DFT results

ZnSn2O5 in Cmcm, no. 63 | rigid-ion Morse (force field) | cell volume per atom: 13 A^3/atom
rock-salt indium nitride(110) slab in Fm-3m, no. 225, 6.6 Å film | optB86b-vdW | vacuum work function: 4.7 eV
hP12-tungsten diboride in P63/mmc, no. 194, V(B) (q = 0) defect (site 2 of 3), 48-atom cell, B-rich | PET-MAD-S 1.6 (machine-learned potential) | ΔEf: -0.8 eV
TiTaN2 in P-3m1, neutral Ti vacancy, 36-atom cell, from the pure elements | MACE-MPA-0 (machine-learned potential) | ΔEf: 2.3 eV
monoclinic gallium oxide(100) slab, 11.9 Å film | PBEsol | mean NN distance: 1.867 Å | film thickness measured between the outermost atomic centers: 10.06 Å | shortest interatomic contact: 1.831 Å
rock-salt TiN in Fm-3m, (110) surface, 6.0 Å film | PET-OMAD-S (machine-learned potential) | γ_surf: 3.1 J m⁻²
Al4P2AsSb in R3m, (11-20) surface, 6.0 Å film | PBEsol | theoretical band gap: 0.0 eV
LiIn(110) slab in Pm-3m, no. 221, 4.7 Å film | r²SCAN | vacuum work function: 3.6 eV
AsP, (11-20) film, about 9 Å thick, with Ge for the outermost As | PBEsol | mean NN distance: 2.388 Å | vertical height h between the lowest and highest atoms: 7.088 Å | dNN between a substituted site and the rest of the film: 2.421 Å
SnGeS3Se in P1, no. 1 | PET-MAD-S 1.6 (machine-learned potential) | E_mix (ref. Sn2S3Se and Ge2S3Se, both C2): -3.311 meV atom⁻¹
IrNiCuAl3(110) slab in P4mm, no. 99, 8.4 Å film | PBE | near-Fermi-level density of states (DOS, window half-width ≈ 0.2 eV): 0.398 states/eV per atom
bcc gold(111) slab, 12.4 Å film | PBE+D3(BJ) | theoretical band gap: 0.0 eV; vs lab value: bulk Au (Fm-3m): band gap = 0 eV (a metal, no gap)
copper indium telluride in P-4m2, no. 115, two-dimensional structure, 5 layers | optB88-vdW+U | theoretical minimum direct band gap: 0.189 eV; vs lab value: bulk CuInTe2 (I-42d): band gap = 0.98 eV
InGaSb2 in P3m1, no. 156 | PBE | cell volume per atom: 33 A^3/atom
Si2Ge5C in P3m1, neutral C vacancy, 32-atom cell, from the pure elements | PET-MAD-S 1.6 (machine-learned potential) | ΔEf: -0.4 eV
HfZrC in Pmn21, no. 31, Ta(Hf) defect, 1 in 8 | r²SCAN | unit-cell parameter a: 3.368 Å | lattice constant b: 5.443 Å | c-axis length: 5.432 Å | doped-site bond distance d_avg, averaged over the 3 nearest neighbours: 2.199 Å | ΔV_atom/V_atom: -1.108 %
L21 TiFe2Sn | r²SCAN | unit-cell parameter a: 5.995 Å; vs lab value: a = 6.062 Å (polycrystal, 95.68% dense, 295 K, powder X-ray diffraction)
CdZnSSe(11-20) slab in P3m1, no. 156, 4.1 Å film | PBE | ionization potential (IP): 6.1 eV
C49 titanium disilicide | LDA | near-Fermi-level density of states (DOS, window half-width ≈ 0.4 eV): 0.279 states/eV per atom
HfZrCN in R3m, (11-20) surface, 4.9 Å film | vdW-DF | near-Fermi-level density of states (DOS, window half-width ≈ 0.2 eV): 0.406 states/eV per atom
CdZnSe2(11-20) slab in R3m, no. 160, 6.1 Å film | HSE06@PBE | theoretical minimum direct band gap: 2.612 eV; vs lab value: bulk CdZnSe2 (alloy, F-43m): band gap = 2.1 eV (experimental value quoted from Adachi's 2009 compilation)
Na2TaNbS6 in R3 | optB88-vdW | direction-averaged hole mass mh (harmonic mean): 0.965 m₀
Pb3GeSi3C5 in P3m1, no. 156, Bi(Pb) defect (site 1 of 3), 1 in 9 | vdW-DF-C09 (remark: doubtful: it includes the strain energy of another functional's geometry) | substitution energy: 0.8 eV
RuCuAl4 in I422, no. 97 | PET-MAD-S 1.6 (machine-learned potential) | E_f: -0.4 eV/atom
α-PbO2 in Pbcn, neutral Pb vacancy, 24-atom cell, Pb-rich | LDA (remark: doubtful: it includes the strain energy of another functional's geometry) | ΔEf: 10.0 eV
δ-hafnium nitride | MACE-MPA-0 (machine-learned potential) | E_f: -1.8 eV/atom; vs lab value: formation enthalpy = -88.2 kcal/mol (B1, 298 K)
eta2-AlCu(100) slab in C2/m, no. 12, 6.0 Å film | WC | vacuum work function: 4.1 eV
FeCoB2 in P21/m, Mn substituting for Fe, 12.5% Mn | PBEsol | near-Fermi-level density of states (DOS, window half-width ≈ 0.4 eV): 0.692 states/eV per atom | spin polarization near the Fermi level: -48.53 % | net μ_spin per cell: 8.964 μB | largest local spin magnetic moment μ_spin: 1.573 μB
CsCl-type MnPd, V(Pd) (q = 0) defect, 32-atom cell | SCAN | near-Fermi-level density of states (DOS, window half-width ≈ 0.4 eV): 0.471 states/eV per atom | net μ_spin per cell: 0.000 μB | largest local spin magnetic moment μ_spin: 4.224 μB
TiWSi4 in F222, (110) surface, 8.2 Å film | rev-vdW-DF2 (remark: doubtful: it includes the strain energy of another functional's geometry) | γ_surf: 2.6 J m⁻²
B12AsP in R3m, no. 160 | r²SCAN | theoretical maximum bandgap in the neighbourhood of the Fermi energy: 2.765 eV | theoretical HOMO-LUMO energy gap ΔEHL: 2.765 eV
tantalum arsenide(100) slab in I41md, no. 109, 8.7 Å film | TPSS (remark: doubtful: it includes the strain energy of another functional's geometry) | γ_surf: 2.4 J m⁻²